Compound & Space group & Case & measured & Functional & Remark & Result \\
\hline
1T-HfSe2 & P-3m1 & +1.5% biaxial strain in the (0001) plane, other dimensions held & - & r²SCAN+rVV10 & - & E(ε) − E(0) 5.057 meV per atom; mean in-plane stress (negative in compression) 2.160 GPa \\
KTlS & P3m1 & - & - & HSE & - & elastic modulus C$_{13}$ 9.05 GPa; elastic modulus C$_{33}$ 24.27 GPa; elastic modulus C$_{44}$ 6.50 GPa; isotropic Poisson ratio (VRH) 0.285; polycrystalline longitudinal sound velocity 2.287 km/s; transverse acoustic velocity v$_T$ in polycrystalline form 1.254 km/s \\
Sr$_3$Hf$_3$Sb$_2$P$_4$ & P$\bar{1}$ & - & - & GGA-PBEsol & - & mean density of states in a window of roughly ±0.4 eV centred on E$_F$ 0.245 states/eV per atom; Voigt–Reuss–Hill shear modulus 41.55 GPa; Young's modulus (Voigt–Reuss–Hill average) 104.3 GPa; isotropic Poisson ratio (VRH) 0.256; polycrystalline longitudinal sound velocity 4.349 km/s; transverse acoustic velocity v$_T$ in polycrystalline form 2.492 km/s \\
FrCs3Br4 & Cmmm & -1.5% biaxial strain in the (010) plane & - & r²SCAN & - & E(ε) − E(0) 2.378 meV per atom; mean in-plane stress (negative in compression) -0.534 GPa \\
TiZrCN & R3m & - & - & r²SCAN+SOC & - & computed energy gap 0.00 eV \\
rock-salt SrSe & Fm-3m & -2.4% biaxial strain in the (001) plane & unstrained SrSe (Fm-3m): smallest direct gap = 4.47 eV (single crystal, optical spectra) & PBEsol+D3 & - & computed lowest direct band-gap energy E$_{dir}$ 2.593 eV \\
Mg$_2$Pb$_3$S$_5$ & R$\bar{3}$m & - & - & r²SCAN & - & mean atomic volume 22.9 Å3/atom \\
InGa4AlP6 & P3m1 & - & - & GGA-PBEsol & doubtful & average electronic part of the relative permittivity 10.17; direction-averaged lattice contribution to the thermal conductivity at 300 K 37.03 W/m·K; in-plane (⊥ c) lattice thermal conductivity at 300 K 44.08 W/m·K; κ$_{ph}$ ∥ c at 300 K 22.94 W/m·K; average lattice thermal conductivity of the isotopically pure crystal at 300 K 38.20 W/m·K; static refractive index n(0) averaged over directions 3.189 \\
MgMnPt2 & Pmmm & - & - & r²SCAN & - & unit-cell edge length a 3.516 Å; cell parameter along the b axis 4.153 Å; unit cell dimension c 4.154 Å; mass per unit volume 12.85 g/cm³; mean nearest-neighbor separation 2.721 Å; shortest center-to-vertex distance in the Mg coordination polyhedron 2.721 Å \\
TiRhCuGa & F$\bar{4}$3m & under biaxial strain of +2.4% in the (111) plane & - & LDA & - & mean density of states in a window of roughly ±0.2 eV centred on E$_F$ 0.808 states/eV per atom; Fermi-surface average of v$_F$ 2.760 10⁵ m/s; E(ε) − E(0) 14.22 meV per atom; mean in-plane stress (negative in compression) 7.240 GPa \\
Sc$_2$GaAlN$_4$ & P4/mmm & under biaxial strain of -2.4% in the (001) plane & - & HSE & - & computed lowest direct band-gap energy E$_{dir}$ 1.837 eV; E(ε) − E(0) 17.71 meV per atom; mean in-plane stress (negative in compression) -12.41 GPa \\
Cd$_2$Zn$_5$S$_7$ & R3m & - & - & GGA-PBEsol & - & electron band mass 0.16 m0 \\
ScAgO$_2$ & P6$_3$/mmc & at a pressure of 16 GPa & - & PET-OMAD-S (machine-learned potential) & - & lowest zone-center optical phonon frequency (negative if imaginary) -40.89 cm-1 \\
Ga$_2$SbSe & P4/mmm & - & - & GGA-PBEsol & - & mean density of states in a window of roughly ±0.2 eV centred on E$_F$ 0.334 states/eV per atom \\
KRbNa$_2$S$_2$ & P4mm & - & - & GGA-PBEsol & doubtful: two programs disagree under PBEsol; without LO-TO splitting & highest optical phonon frequency at Γ 228 cm-1 \\
ZnN$_2$F$_2$ & C2/m & at a pressure of 2 GPa & - & r²SCAN+D3(BJ) & - & mean atomic volume 12.8 Å3/atom \\
MgZnO2 & R3m & +2.4% biaxial strain in the (10-10) plane & - & r²SCAN & - & E(ε) − E(0) 8.354 meV per atom; mean in-plane stress (negative in compression) 4.787 GPa \\
Fr$_2$AgBiBr$_2$Cl$_4$ & I4/mmm & - & - & GGA-PBEsol & - & average electronic part of the relative permittivity 4.867; static refractive index n(0) averaged over directions 2.206 \\
BaAg$_2$SiS$_2$Te$_2$ & C2 & - & - & LDA & - & computed lowest direct band-gap energy E$_{dir}$ 0.360 eV \\
CaZnOS & P3m1 & - & - & G0W0+BSE & - & refractive index n at 589 nm with electron-hole interaction 2.210 \\
Au$_4$Se$_4$Br$_3$F & P1 & - & - & HSE & doubtful: it includes the strain energy of another functional's geometry & enthalpy of formation -0.29 eV atom⁻¹ \\
Ru2PtNi & Pmm2 & - & - & LDA & - & mean density of states in a window of roughly ±0.2 eV centred on E$_F$ 1.056 states/eV per atom; Fermi-surface average of v$_F$ 3.602 10⁵ m/s \\
Mg$_3$VO$_4$ & P2/c & under biaxial strain of -3.6% in the (100) plane & - & evGW0@r²SCAN & - & computed lowest direct band-gap energy E$_{dir}$ 3.765 eV \\
Li$_4$HF$_3$ & Pm$\bar{3}$m & +1.5% shear, axes [110] and [001] & - & HSE & - & computed lowest direct band-gap energy E$_{dir}$ 8.598 eV; E(ε) − E(0) 0.350 meV per atom; τ 0.927 GPa \\
Ga$_3$BNP$_3$ & Amm2 & - & - & PET-OMAD-S (machine-learned potential) & - & Voigt–Reuss–Hill shear modulus 68.66 GPa; Young's modulus (Voigt–Reuss–Hill average) 170.9 GPa; isotropic Poisson ratio (VRH) 0.244; empirically estimated Vickers hardness 10.37 GPa; polycrystalline longitudinal sound velocity 6.800 km/s; transverse acoustic velocity v$_T$ in polycrystalline form 3.955 km/s \\
NiPtAg$_2$O$_4$ & P2/m & [010] axis strained uniaxially by -1.5% & - & GGA-PBEsol & doubtful: the gap is so narrow that the bands may be crossed or inverted & computed energy gap 0.12 eV \\
MgFeO$_4$ & Pnc2 & in the MgRuO$_4$ lattice & - & TM & - & mean density of states in a window of roughly ±0.4 eV centred on E$_F$ 0.233 states/eV per atom; spin polarization ratio near the Fermi energy 34.71 %; maximum atom-resolved spin moment 2.032 μ_B \\
ReNi2 & Cmcm & - & - & SevenNet-0 (machine-learned potential) & - & enthalpy of formation -0.08 eV atom⁻¹ \\
CaMnCr4Se8 & F-43m & +1% uniaxial strain along [111] & - & GGA-PBEsol & - & net magnetic moment μ 1.21 μB/atom \\
CuAgHgGeS$_3$Te & P1 & - & - & r²SCAN+D3(BJ) & - & mean atomic volume 22.9 Å3/atom \\
Cd$_3$BeS$_3$Te & R3m & - & - & r²SCAN+rVV10 & doubtful & directionally averaged hole effective mass (harmonic mean) 0.488 m0 \\
ilmenite NiTiO$_3$ & R$\bar{3}$ & ε = -1.5% along [0001], all other strain components zero & - & HSE & not the ground state & computed energy gap 4.05 eV \\